First-principles data

USc2P in P21/c | r²SCAN | volume 21.9 Å^3/atom
UNS in P4/nmm | r²SCAN+rVV10 | volume 15.7 Å^3/atom
Sm4YbNi2B6 in R-3m | r²SCAN | volume 15.8 Å^3/atom
(C4H8O2)(Br2) in C2/m | r²SCAN+rVV10 | volume 10.6 Å^3/atom
BaCu2O3 in Cmmm | r²SCAN | volume 14.9 Å^3/atom
RbV2HSe2 in P4/mmm | HSE06 | volume 20.6 Å^3/atom
SiH4 in I-43m | r²SCAN+D4 | volume 13.5 Å^3/atom
Ti3Fe2Sb2 in R3m | r²SCAN | volume 16.2 Å^3/atom
BN in P6_3/mmc | r²SCAN | volume 9.3 Å^3/atom; vs experimental value: volume = 9.04 Å³/atom (diffraction)
Cs2Ag2MnTe4 in I-4m2 | r²SCAN+rVV10 | volume 33.3 Å^3/atom
K4AgF5 in Immm | HSE06 | volume 18.5 Å^3/atom
Fr2Sr2BiAs in Pmma | r²SCAN+rVV10 | volume 45.8 Å^3/atom
Ba3ThZr2O9 in P321 | r²SCAN | volume 16.1 Å^3/atom
Li4BaBi2 in R-3m | HSE06 | volume 25.9 Å^3/atom
NaBi(BO3)2 in Pa-3 | r²SCAN | volume 11.5 Å^3/atom
Nb4Ru in I4/m | PBE | volume 17.2 Å^3/atom
Li3NdSb2 in P-3m1 | PBE | volume 22.3 Å^3/atom
AgCr3O8 in C2/m | r²SCAN+U | volume 13.3 Å^3/atom
Rb2AgBiCl6 in I4/m | r²SCAN+rVV10 | volume 29.4 Å^3/atom
CuMnF4 in I4/mcm | PBE | volume 11.7 Å^3/atom
Ta13Re3PdSe2 in I4mm, spin-unpolarized | r²SCAN+rVV10 | volume 17.4 Å^3/atom
RaLaMn2O6 in P4/mmm | r²SCAN | volume 12.2 Å^3/atom
elpasolite Cs2NaLaCl6 | r²SCAN+rVV10 | volume 32.3 Å^3/atom
RbGeBr3 in Pna21 | r²SCAN | volume 35.8 Å^3/atom; vs experimental value: volume = 34.80 Å³/atom (diffraction)
Ag2HgI4 in P-42m | r²SCAN+rVV10 | volume 36.6 Å^3/atom; vs experimental value: volume = 36.41 Å³/atom (diffraction)
K2TeO3 in P-3 | r²SCAN | volume 20.1 Å^3/atom; vs experimental value: volume = 20.11 Å³/atom (diffraction)
Ru2CuBe3 in P-3m1 | r²SCAN | volume 10.2 Å^3/atom
Bi2Ni5O12 in C2/m | r²SCAN+rVV10 | volume 11.4 Å^3/atom
Tl2SiS3 in P-1 | PBE | volume 32.0 Å^3/atom
LiBePO4 in I-4 | PBE | volume 10.2 Å^3/atom
K2NaMoO3F3 in P4_2nm | r²SCAN | volume 14.7 Å^3/atom
KLaTc2O6 in R32 | r²SCAN | volume 12.3 Å^3/atom